Simulation summary

r2SCAN meta-GGA run on L12 Ni3Fe (space group Pm-3m) finished: net magnetic moment μ = 1.31 μB/atom [measured: saturation moment per atom = 1.183 μB (magnetic induction)]
EAM (force field) run on CoNi₃Pt₂ (space group Cm, monoclinic), +1.6% biaxial strain parallel to (100) finished: volume per atom = 12.0 Å3/atom
r²SCAN+D3(BJ) run on KO₃Sb (space group Pnma, orthorhombic) (remark: doubtful: it includes the strain energy of another functional's geometry) finished: relative total energy (R-3 phase taken as zero) = 68.20 meV/atom
DFT (PBEsol) run on Ge₃SSe₂ (space group P-3m1, trigonal) finished: incompressibility = 68 GPa
WC run on L10 FePt, under an applied pressure of 10 GPa finished: electronic density of states near the Fermi level (within about 0.2 eV) = 0.597 states/eV per atom, average electron speed at the Fermi level = 5.363 10⁵ m/s, DOS spin polarization near EF = -34.83 %, maximum spin magnetic moment on a single atom = 2.858 Bohr magnetons [measured: FePt (P4/mmm): ordered moment = 2.8 μB (for Fe, by neutron diffraction, on a bulk sample)]
r²SCAN+rVV10 run on NbO₈TiV₂ (space group Cmm2, orthorhombic), applied [001]–[100] shear of +3% finished: electronic density of states near the Fermi level (within about 0.4 eV) = 0.280 states/eV per atom, DOS spin polarization near EF = 99.71 %, maximum spin magnetic moment on a single atom = 1.506 Bohr magnetons
DFT (PBEsol) run on AlGa₅P₆ (space group Pm, monoclinic), -1.5% biaxial strain parallel to (001) finished: harmonic average of the effective mass of holes over crystal directions = 0.236 m0, energy relative to the unstrained structure = 5.954 meV/atom, mean in-plane stress σ∥ (positive = tensile) = -3.084 GPa
DFT (PBE) run on defect chalcopyrite CdGa2S4 (space group I-4) finished: static dielectric constant = 9.5 [measured: static permittivity = 9.6 (along c, 300 K)]
PBE+D3(BJ) run on cubic Na3SbSe4 (space group I-43m), -1.2% biaxial strain in the (001) plane finished: volume per atom = 24.4 Å3/atom [measured: unstrained Na3SbSe4 (I-43m): volume = 26.38 Å³/atom (diffraction)]
r2SCAN meta-GGA run on O₂Si (space group P6₂22, hexagonal) (remark: doubtful) finished: harmonic average of the effective mass of holes over crystal directions = 2.765 m0
DFT (PBE) run on AlTi (space group Pmmm, orthorhombic), Pmmm configuration finished: volume per atom = 16.8 Å3/atom
DFT (PBE) run on cubic BaO₃Ti, +2% axial strain in the [001] direction (remark: doubtful) finished: harmonic average of the effective mass of holes over crystal directions = 1.212 m0
PET-OMat-S (machine-learned potential) run on Ga₂NP (space group P3m1, trigonal), -1% biaxial strain parallel to (0001) finished: volume per atom = 15.9 Å3/atom
DFT (PBE) run on Al₄Co₃Zn₆ (space group P6₃/mmc, hexagonal) finished: volume per atom = 13.9 Å3/atom
LAK run on HfN₃NbZr (space group P-3m1, trigonal) finished: electronic density of states near the Fermi level (within about 0.4 eV) = 0.381 states/eV per atom
PBE+U run on Li₃Mn₂NiO₆ (space group C2/m, monoclinic) finished: formation energy = -1.99 eV per atom
DFT (PBEsol) run on AlB₄N₅ (space group R3m, rhombohedral) finished: unit-cell edge length a = 2.665 Å, unit-cell parameter c = 32.89 Å, crystal density = 3.453 g/cc, average distance from each atom to its closest neighbor = 1.569 Å, shortest N–X distance (X in the first shell) = 1.525 Å, longest N–X distance (X = first-shell neighbor) = 1.627 Å
PET-OMat-S (machine-learned potential) run on GaAlNP (space group P3m1) finished: lowest zone-centre optic mode frequency (negative when imaginary) = 74.61 cm⁻¹
DFT (PBEsol) run on GaN₆Sc₄Y (space group P4mm, tetragonal), +2% [001] uniaxial strain, lateral dimensions fixed finished: energy relative to the unstrained structure = 3.483 meV/atom, applied uniaxial stress (σ > 0 for tension) = 4.904 GPa
DFT (PBEsol) run on AgAlSSe (space group I2₁2₁2₁, orthorhombic) finished: calculated energy gap = 1.48 eV
BLYP run on CoNi (space group Fd-3m, cubic) (remark: doubtful: it includes the strain energy of another functional's geometry) finished: formation energy = 0.06 eV per atom
DFT (PBEsol) run on BiO₄PS₄Ta₂, 2D form finished: unit-cell edge length a = 6.635 Å, lattice parameter b = 12.82 Å, average distance from each atom to its closest neighbor = 2.055 Å, z_max − z_min of the atomic positions = 2.716 Å
DFT (PBE) run on GeSiV₂Zr₂ (space group P4mm, tetragonal) finished: formation energy = -0.72 eV per atom
LAK run on NbS₄Se₄W₃ (space group Pm, monoclinic), +1.5% axial strain in the [010] direction finished: calculated energy gap = 0.00 eV